Simulation summary

RuCo2NiSi8 (R3m, #160), -3% uniaxial strain along [0001]
functional: DFT-PBEsol
DOS within ~0.4 eV of E_F: 0.341 states/eV per atom

YPb3 (Pm-3m)
functional: PET-OMat-S (machine-learned potential)
volume: 29 Å³/atom
experiment: volume 27.89 Å³/atom (diffraction)

Cs6CuAgO2 (P-6m2)
functional: PET-OMat-S (machine-learned potential)
volume: 43 Å³/atom

CoGe (cobalt monogermanide) (Pm-3m, #221)
functional: DFT-r2SCAN
remark: without LO-TO splitting
highest optical phonon frequency at Γ: 175 cm⁻¹

ScCo3P2 (P6/mmm)
functional: DFT-PBE
magnetic moment per atom: 0.0 μ_B/atom

NbW3S7Se (Cm, #8), +2% uniaxial strain along [100]
functional: PBE+D3(BJ)
lattice parameter a: 25.28 Å
b lattice parameter: 3.206 Å
c-axis lattice parameter: 5.557 Å
D_calc: 7.193 g cm⁻³
average nearest-neighbor distance: 2.424 Å
distance from tungsten to the closest atom in its first coordination shell: 2.406 Å

TiVO4 (P-42_1m, #113), +1.5% biaxial strain in the (001) plane
functional: DFT-PBEsol
DOS within ~0.4 eV of E_F: 0.399 states/eV per atom
spin polarization around the Fermi energy: 79.45 %
maximum local spin moment: 0.917 μB
strain energy: 5.029 meV per atom
mean in-plane stress σ_∥ (positive = tensile): 5.613 GPa

MnRh2Lu (Fm-3m, #225)
functional: vdW-DF-C09
magnetic moment per atom: 1.1 μ_B/atom

In4SiGe3O14 (R-3m), -2% uniaxial strain along [1-100]
functional: DFT-PBE
strain energy: 2.647 meV per atom
axial stress under uniaxial loading (tensile positive): -4.077 GPa

CdHgW2O8 (P2)
functional: DFT-PBE
remark: doubtful
electron effective mass: 1.42 mₑ

orthorhombic silicon disulfide
functional: PBE+D3(BJ)
static dielectric constant: 6

In5Ga3Te8 (C2, #5), +0.75% shear strain between [100] and [010]
functional: DFT-PBEsol
calculated bandgap energy: 0.0 eV

Ni2RhCo (Fm-3m, #225)
functional: SevenNet-0 (machine-learned potential)
minimum optical phonon frequency ω_min at the Γ point (imaginary modes negative): 154.5 cm⁻¹

Ca2Cu6P5 (I4/mmm, #139), +2% biaxial strain in the (001) plane, other dimensions held
functional: PBE+D3(BJ)
DOS within ~0.4 eV of E_F: 0.210 states/eV per atom

Ba2Mn2Sb3Bi (I4mm, #107)
functional: DFT-PBE
lattice parameter a: 4.491 Å
c-axis lattice parameter: 24.81 Å
D_calc: 6.362 g cm⁻³
average nearest-neighbor distance: 3.071 Å
distance from antimony to the closest atom in its first coordination shell: 2.740 Å
largest Sb–ligand distance in the first coordination shell: 3.596 Å

BN (boron nitride) (P-6m2, #187), +1% uniaxial strain along [11-20], other dimensions held
functional: rev-vdW-DF2
average nearest-neighbor distance: 1.452 Å
distance from nitrogen to the closest atom in its first coordination shell: 1.452 Å
largest N–ligand distance in the first coordination shell: 1.459 Å

RuFeS4 (P2/m), +1.5% biaxial strain in the (010) plane
functional: DFT-PBEsol
remark: without LO-TO splitting
highest optical phonon frequency at Γ: 462 cm⁻¹

VMoAs2 (P-6m2, #187)
functional: MACE-MPA-0 (machine-learned potential)
remark: without LO-TO splitting
highest optical phonon frequency at Γ: 236 cm⁻¹

PdCo2Ni (P2_1/m, #11), -1% biaxial strain in the (100) plane
functional: EAM (force field)
strain energy: 1.912 meV per atom
mean in-plane stress σ_∥ (positive = tensile): -2.514 GPa

AlBP2 (P-6m2)
functional: r²SCAN+D3(BJ)
volume: 21 Å³/atom

MnFeGe (P63/mmc), +2.25% shear strain between [1-100] and [0001]
functional: PET-OMat-S (machine-learned potential)
strain energy: 0.383 meV per atom
shear stress: 0.440 GPa

MoSeTe (P-6m2), -4.5% biaxial strain in the (0001) plane
functional: r²SCAN+D3(BJ)
strain along the (0001) plane normal: 2.169 %

Zr2CSn MAX phase (P6_3/mmc, #194), -0.75% biaxial strain in the (0001) plane
functional: DFT-PBEsol
DOS within ~0.2 eV of E_F: 0.402 states/eV per atom
strain energy: 1.470 meV per atom
mean in-plane stress σ_∥ (positive = tensile): -1.730 GPa

GeSc2Se4, 2D form, +0.75% biaxial strain in its plane
functional: vdW-DF-C09
remark: doubtful
conduction band minimum below the vacuum level: 5.0 eV